{"compound": "AgInSn", "space_group": "Cm", "system": "-2% biaxial strain in the (010) plane", "method": "GGA-PBE", "volume per atom [Å3/atom]": 23.4}
{"compound": "cubic PbLi2Sn", "space_group": "Fm-3m", "method": "DFT-LDA", "volume per atom [Å3/atom]": 20.2}
{"compound": "monoclinic Ta3VN4O4", "space_group": "Cm", "method": "LDA+U", "volume per atom [Å3/atom]": 12.6}
{"compound": "trigonal CrMoN2", "space_group": "P-3m1", "method": "rSCAN", "volume per atom [Å3/atom]": 9.0}
{"compound": "trigonal ordered In0.5Ga0.5Sb", "space_group": "P3m1", "method": "PET-OMAD-S (machine-learned potential)", "volume per atom [Å3/atom]": 31.5}
{"compound": "cubic RhCoCuAl", "space_group": "F-43m", "method": "GGA-PBEsol", "volume per atom [Å3/atom]": 12.1}
{"compound": "rock-salt ZnTe", "space_group": "Fm-3m", "method": "SevenNet-0 (machine-learned potential)", "volume per atom [Å3/atom]": 24.1, "lab value": "ZnTe (F-43m): volume = 28.22 Å³/atom (diffraction)"}
{"compound": "trigonal ordered Cd0.5Zn0.5Se", "space_group": "P3m1", "method": "PET-OMAD-S (machine-learned potential)", "volume per atom [Å3/atom]": 25.2}
{"compound": "trigonal TaNbC", "space_group": "P-3m1", "system": "-1.5% biaxial strain in the (11-20) plane", "method": "r2SCAN meta-GGA", "volume per atom [Å3/atom]": 13.7}
{"compound": "monoclinic InCrV2O8", "space_group": "C2/m", "system": "-2% biaxial strain in the (001) plane", "method": "PET-OMat-S (machine-learned potential)", "volume per atom [Å3/atom]": 13.0}
{"compound": "tetragonal Zr2Au", "space_group": "I4/mmm", "method": "r2SCAN meta-GGA", "volume per atom [Å3/atom]": 21.1, "lab value": "volume = 20.52 Å³/atom (diffraction)"}
{"compound": "MgZnO2", "space_group": "P3m1", "method": "PBE+D3(BJ)", "volume per atom [Å3/atom]": 12.0}